Calculated properties

With HSE06, we obtain for orthorhombic SrLuCuS<sub>3</sub> in Cmcm, No. 63 a calculated direct gap E<sub>g</sub>^dir of 2.54 eV, a calculated band gap including spin-orbit coupling of 2.31 eV, a ρ of 5.50 g/cm³ and an E<sub>compound</sub> − E<sub>competing</sub> phases of -45 meV per atom. Calculations on orthorhombic AgZnInTe<sub>3</sub> in C222<sub>1</sub>, No. 20 with HSEsol yield a calculated direct gap E<sub>g</sub>^dir of 1.24 eV, a ρ of 5.97 g/cm³ and an E<sub>compound</sub> − E<sub>competing</sub> phases of 9 meV per atom. Calculations on Ca5Ge2N6 in C2/c with HSE06 yield a calculated direct gap E<sub>g</sub>^dir of 3.40 eV and a calculated band gap including spin-orbit coupling of 3.24 eV. With HSE06, we obtain for Ca3As4 in Fdd2 a calculated direct gap E<sub>g</sub>^dir of 1.26 eV and a calculated band gap including spin-orbit coupling of 0.95 eV. With HSE06, we obtain for orthorhombic ZnPt<sub>3</sub>O<sub>6</sub> in Cmmm, No. 65 a calculated direct gap E<sub>g</sub>^dir of 1.27 eV and a calculated band gap including spin-orbit coupling of 1.11 eV. Calculations on zircon-type LuCrO<sub>4</sub> with r2SCAN+U yield a calculated direct gap E<sub>g</sub>^dir of 0.61 eV and a calculated band gap including spin-orbit coupling of 0.39 eV. As measured, Cs2Hg3Se4 (Ibam) has an optical gap of 2.1 eV (at an unstated temperature). Calculations on orthorhombic Cs<sub>2</sub>Hg<sub>3</sub>Se<sub>4</sub> in Ibam, No. 72 with HSE06 yield a calculated direct gap E<sub>g</sub>^dir of 2.28 eV. Calculations on trigonal CaAs<sub>2</sub>O<sub>6</sub> in P-31m, No. 162 with HSE06 yield a calculated direct gap E<sub>g</sub>^dir of 6.16 eV, a ρ of 4.60 g/cm³ and an E<sub>compound</sub> − E<sub>competing</sub> phases of -69 meV per atom.